face-centered cubic Ar, -0.8% biaxial strain in the (111) plane
functional: SCAN+rVV10
V/N: 32.5 Å3/atom

tetragonal SrMoO$_4$, at 4 GPa
functional: vdW-DF2
V/N: 14.9 Å3/atom
expt.: SrMoO4 (I41/a) at ambient pressure: volume 14.71 Å³/atom (diffraction)

MgIrLi$_2$ (space group F-43m)
functional: LDA
V/N: 14.0 Å3/atom

Ni$_3$Cu$_2$ (space group R-3m)
functional: EAM (force field)
V/N: 11.3 Å3/atom